When the Ge(Sn) defect (site 3 of 3) in Mg6Sn5Bi [#12] (substituted fraction x = 1/10) is calculated with DFT (r2SCAN), the density of states within about 0.4 eV of the Fermi energy is 0.379 states/eV per atom.
When Pd3Au [#139] is calculated with DFT (r2SCAN), the a-axis length is 3.956 Å and the unit-cell parameter c is 7.951 Å.
When the neutral Mo(Se) defect (site 3 of 4) in a sheet of WMo3Se4Te4 (72-atom supercell) is calculated with r²SCAN+D3(BJ)-ATM (remark: doubtful: the cell isn't fully relaxed), the total spin magnetic moment of the cell is 2 μB and the largest local magnetic moment (spin contribution) is 1.600 μB.
As measured, GaS (3-layer polytype, R-3m) has a band gap of 2.55 eV (film, room-temperature photoluminescence). We ran HSE06+D3(BJ) on the Ru(Ga) defect in GaS [#166] (substituted fraction x = 1/14) (remark: doubtful) and found that its calculated largest Eg near the Fermi energy is 0.900 eV.
When the O(S) defect (site 1 of 3) in wurtz-stannite Ag2CdSiS4 (substituted fraction x = 1/16) is calculated with DFT (PBEsol), the substitutional energy is -1.48 eV.
We ran PET-OMAD-S (machine-learned potential) on In5AlAsP5 [#146] and found that its C44 is 25.95 GPa, its highest zone-center phonon frequency of the computed cell is 391.2 cm⁻¹, its formation energy referenced to the R3 phases of In5AlAs6 and In5AlP6 is 2.478 meV atom⁻¹, its isotropic Poisson ratio (VRH) is 0.300, its empirically predicted hardness HV is 4.532 GPa and its vL (polycrystal) is 4.776 km/s.
We ran DFT (PBEsol) on the neutral Sn(Si) defect (site 2 of 5) in SnSi11 [#21] (Si-rich environment, 48 atoms per supercell) and found that its formation energy is -0.12 eV.
When the (0001) Pd2Se3 surface [#167] (thickness t = 10.9 Å) is calculated with PET-OMat-S (machine-learned potential), the surface energy is 0.12 J/m².